- Sr2MgWO6 in I4/m, at 5 GPa: PBE computed band gap 3.04 eV; vs observed: Sr2MgWO6 (I4/m) at ambient pressure: optical gap 3.6 eV (at room temperature, from the onset of optical absorption)
- InNaO in P4/mmm, No. 123, +2% biaxial strain in the (001) plane: LAK density of states N(E) averaged over approximately EF ± 0.2 eV 0.178 states/eV per atom, mean magnitude of the group velocity on the Fermi surface 7.380 10⁵ m/s
- LaO6Sc2Y in P4/mmm, No. 123: PET-OMat-S (machine-learned potential) (remark: without LO-TO splitting) highest Γ-point phonon frequency 803 cm-1
- Ti4NbN5 in R-3m, +1.6% uniaxial strain along [0001]: PET-OMat-S (machine-learned potential) E(ε) − E(0) 2.444 meV per atom, tension-positive uniaxial stress 4.966 GPa
- InTe in P-6m2, No. 187: PBE+D3(BJ) c33 32.80 GPa, c44 11.11 GPa
- ordered Si0.5Ge0.5 in Pmma, No. 51, -2.4% uniaxial strain along [001], other dimensions held: GW (G0W0@PBE) computed band gap 0.78 eV; vs observed: Si0.5Ge0.5 (alloy, amorphous): optical gap 1.45 eV (film, hydrogenated a-Si,Ge:H, about 50 at.% Ge, glow discharge, Tauc plot)
- NbO8Ti2Zr in P-4m2, No. 115: r2SCAN largest atomic spin magnetic moment 0.329 Bohr magnetons
- wurtzite BeSe in P63mc: PBE B0 75 GPa; vs observed: BeSe (F-43m): bulk modulus 92.2 GPa
- BiGe2Sb3Te8 in R3m, No. 160, +0.75% biaxial strain in the (0001) plane: rev-vdW-DF2 lattice parameter a 4.333 Å, cell parameter along the c axis 81.97 Å, ρ 6.505 g/cm^3, average nearest-neighbor distance 3.015 Å, d_min(Te–first shell) 2.867 Å, longest center-to-vertex distance in the Te coordination polyhedron 3.273 Å
- HfS5SeSn2, isolated sheet: WC computed band gap 0.46 eV
- MnS2 in Pnnm, No. 58, +1.5% uniaxial strain along [100], other dimensions held: PBE (remark: doubtful) density of states N(E) averaged over approximately EF ± 0.2 eV 0.237 states/eV per atom
- HgS in P63mc, No. 186: PET-OMat-S (machine-learned potential) volume per atom 27.0 A^3/atom; vs observed: HgS (F-43m): volume 25.05 Å³/atom (diffraction)